Computed values

K3NaCe3S8 (R-3m) by r2SCAN+rVV10 -> volume 27.8 A^3/atom
Y3RhPt2ZnIn2 (Amm2) by DFT (r2SCAN) -> volume 20.8 A^3/atom
Ba3LaO4 (I4/mmm) by DFT (r2SCAN) -> volume 20.0 A^3/atom
TiAg3Zn12 (P4/mmm) by DFT (r2SCAN) -> volume 14.8 A^3/atom
Ti3Ir2Ga3 (P-62m) by DFT (r2SCAN) -> volume 15.7 A^3/atom
ZrNiSi (P2_1/m) by DFT (r2SCAN) -> volume 14.8 A^3/atom
Ca5Mg4 (C2/m) by DFT (r2SCAN) -> volume 32.9 A^3/atom
ordered Sr0.5Ca0.5WO4 (I-4m2) by DFT (r2SCAN) -> volume 16.0 A^3/atom
BiGaSe3 (P2_1/m) by r2SCAN+rVV10 -> volume 29.9 A^3/atom
InW4Se8 (F-43m) by DFT (r2SCAN) -> volume 21.4 A^3/atom
MgHfIr2 (P4/mmm) by DFT (r2SCAN) -> volume 16.1 A^3/atom
ScRuH3 (Cmc2_1) by DFT (r2SCAN) -> volume 8.7 A^3/atom
SeF (P1) by r2SCAN+rVV10 -> volume 21.7 A^3/atom
IrGa2 (Pnma) by DFT (r2SCAN) -> volume 15.0 A^3/atom [measured: IrGa2 (Cmcm): volume = 15.32 Å³/atom (diffraction)]
NaPdBr4 (P2_1/c) by r2SCAN+rVV10 -> volume 26.8 A^3/atom
KRhO3 (R-3) by DFT (r2SCAN) -> volume 14.4 A^3/atom
Ca3Te2 (R-3m) by r2SCAN+rVV10 -> volume 35.9 A^3/atom
KCrCl2F (P4/mmm) by r2SCAN+U -> volume 21.0 A^3/atom
CaMgZn2Ga2 (P-3m1) by DFT (r2SCAN) -> volume 19.2 A^3/atom
MgS (Pmmn) by DFT (r2SCAN) -> volume 24.4 A^3/atom [measured: MgS (Fm-3m): volume = 17.61 Å³/atom (diffraction)]
W10O29 (P2/m) by r2SCAN+U -> volume 13.8 A^3/atom [measured: volume = 13.67 Å³/atom (diffraction)]
MgPt2Ga (I4/mmm) by DFT (r2SCAN) -> volume 14.9 A^3/atom
Na2NpO3 (C2/m) by r2SCAN+U -> volume 14.2 A^3/atom
Sc4RuZn (P4/mmm) by DFT (r2SCAN) -> volume 20.3 A^3/atom
TlCu2O2 (Imma) by r2SCAN+U -> volume 15.1 A^3/atom [measured: volume = 14.99 Å³/atom (diffraction)]
Ac3PtO6 (P2/m) by DFT (r2SCAN) -> volume 16.9 A^3/atom
Hf8FeCo2 (C2/m) by DFT (r2SCAN) -> volume 18.8 A^3/atom
La3FeZn (C2/m) by DFT (r2SCAN) -> volume 28.4 A^3/atom
Sc3Ag3Au2 (P-62m) by DFT (r2SCAN) -> volume 19.6 A^3/atom
Mg6In5Sn (Immm) by DFT (r2SCAN) -> volume 22.8 A^3/atom
Na2HgSnCl6 (R3) by r2SCAN+rVV10 -> volume 26.0 A^3/atom
Sc2Hf4In3N3 (C2/c) by DFT (r2SCAN) -> volume 16.9 A^3/atom